First-principles data

1. tetragonal WNbGeSi3 [P4/mmm, no. 123]: DFT-HSE06 calculated band gap 0.00 eV
2. tetragonal TiMo2N [P4/nmm, no. 129]: HISS calculated band gap 0.00 eV
3. ilmenite ZnSnO3: GW (G0W0@r2SCAN) calculated band gap 3.46 eV [measured: optical gap 3.7 eV (at an unstated temperature, by optical absorption)]
4. CuAl3As2Te2 [P-4m2]: HISS calculated band gap 1.86 eV